Crystal  Space group  System  expt.  Functional  Remark  Result
ordered Sn₀.₂₅Ge₀.₇₅O₂  Immm  -  -  PET-OMat-S (machine-learned potential)  -  κl,avg (300 K) 15.78 W m⁻¹ K⁻¹; directionally averaged lattice thermal conductivity at room temperature without isotope scattering 16.26 W m⁻¹ K⁻¹
MgHg₂ZnS₄  R3m  -  -  r2SCAN  doubtful  κl,avg (300 K) 2.148 W m⁻¹ K⁻¹; lattice thermal conductivity parallel to c (300 K) 0.995 W m⁻¹ K⁻¹; directionally averaged lattice thermal conductivity at room temperature without isotope scattering 2.186 W m⁻¹ K⁻¹
2H-zinc(II) sulfide  -  +2% biaxial strain in the (10-10) plane  unstrained ZnS (phase not stated): thermal conductivity 27 W/(m K) (polycrystal, CVD, multispectral grade); unstrained ZnS (wurtzite, P63mc): thermal conductivity 27 W/(m K) (in the basal plane)  r2SCAN  -  κl,avg (300 K) 29.21 W m⁻¹ K⁻¹; lattice thermal conductivity perpendicular to the c axis at room temperature 28.51 W m⁻¹ K⁻¹; lattice thermal conductivity parallel to c (300 K) 30.62 W m⁻¹ K⁻¹; directionally averaged lattice thermal conductivity at room temperature without isotope scattering 31.24 W m⁻¹ K⁻¹
ordered Mg₀.₇₅Zn₀.₂₅O  P4/nmm  -2.25% biaxial strain in the (001) plane  -  PET-OMAD-S (machine-learned potential)  -  κl,avg (300 K) 18.11 W m⁻¹ K⁻¹; lattice thermal conductivity perpendicular to the c axis at room temperature 21.42 W m⁻¹ K⁻¹; lattice thermal conductivity parallel to c (300 K) 11.50 W m⁻¹ K⁻¹; directionally averaged lattice thermal conductivity at room temperature without isotope scattering 19.04 W m⁻¹ K⁻¹
silicon  P2₁/m  -  Si (Fd-3m): thermal conductivity 150 W/(m K) (bulk)  r2SCAN  doubtful: two programs disagree under PBEsol  κl,avg (300 K) 60.43 W m⁻¹ K⁻¹; directionally averaged lattice thermal conductivity at room temperature without isotope scattering 62.84 W m⁻¹ K⁻¹
RuGa₂  Fddd  -  thermal conductivity 7 W/(m K) (polycrystal, 95% dense, 295 K, laser flash)  PET-OMAD-S (machine-learned potential)  -  κl,avg (300 K) 6.358 W m⁻¹ K⁻¹; directionally averaged lattice thermal conductivity at room temperature without isotope scattering 6.499 W m⁻¹ K⁻¹
wurtzite zinc(II) oxide  P6₃mc  -  thermal conductivity 54 W/(m K) (300 K, handbook value), thermal conductivity 60 W/(m K) (wurtzite, in the basal plane), thermal conductivity 54 W/(m K) (single crystal, along c, 300 K)  PET-OMAD-S (machine-learned potential)  -  κl,avg (300 K) 43.39 W m⁻¹ K⁻¹; lattice thermal conductivity perpendicular to the c axis at room temperature 39.60 W m⁻¹ K⁻¹; lattice thermal conductivity parallel to c (300 K) 50.95 W m⁻¹ K⁻¹; directionally averaged lattice thermal conductivity at room temperature without isotope scattering 48.02 W m⁻¹ K⁻¹
NiAs-type BaO  P63/mmc  -  BaO (Fm-3m): thermal conductivity 3 W/(m K) (ceramic, 298 K), thermal conductivity 2.3 W/(m K) (300 K)  PET-OMAD-S (machine-learned potential)  -  κl,avg (300 K) 3.882 W m⁻¹ K⁻¹; lattice thermal conductivity perpendicular to the c axis at room temperature 3.439 W m⁻¹ K⁻¹; lattice thermal conductivity parallel to c (300 K) 4.769 W m⁻¹ K⁻¹; directionally averaged lattice thermal conductivity at room temperature without isotope scattering 3.890 W m⁻¹ K⁻¹
ordered Mg₀.₈Zn₀.₂O  I4/mmm  +2.4% biaxial strain in the (001) plane  -  PET-OMat-S+D3(BJ) (machine-learned potential)  -  κl,avg (300 K) 13.16 W m⁻¹ K⁻¹; lattice thermal conductivity perpendicular to the c axis at room temperature 14.02 W m⁻¹ K⁻¹; directionally averaged lattice thermal conductivity at room temperature without isotope scattering 13.52 W m⁻¹ K⁻¹
TiGeO4  I-4m2  +2.4% biaxial strain in the (001) plane  -  PET-OMAD-S+D3(BJ) (machine-learned potential)  -  κl,avg (300 K) 15.79 W m⁻¹ K⁻¹; lattice thermal conductivity perpendicular to the c axis at room temperature 17.00 W m⁻¹ K⁻¹; lattice thermal conductivity parallel to c (300 K) 13.35 W m⁻¹ K⁻¹; directionally averaged lattice thermal conductivity at room temperature without isotope scattering 15.99 W m⁻¹ K⁻¹
Hg2Zn3S4Se  R3m  -  -  r2SCAN  doubtful  κl,avg (300 K) 1.162 W m⁻¹ K⁻¹; lattice thermal conductivity parallel to c (300 K) 0.307 W m⁻¹ K⁻¹; directionally averaged lattice thermal conductivity at room temperature without isotope scattering 1.186 W m⁻¹ K⁻¹
ordered AlP₀.₈Sb₀.₂  I4̄  -3% biaxial strain in the (001) plane  -  PET-OMAD-S (machine-learned potential)  -  κl,avg (300 K) 23.59 W m⁻¹ K⁻¹; lattice thermal conductivity perpendicular to the c axis at room temperature 23.89 W m⁻¹ K⁻¹; lattice thermal conductivity parallel to c (300 K) 22.98 W m⁻¹ K⁻¹; directionally averaged lattice thermal conductivity at room temperature without isotope scattering 23.83 W m⁻¹ K⁻¹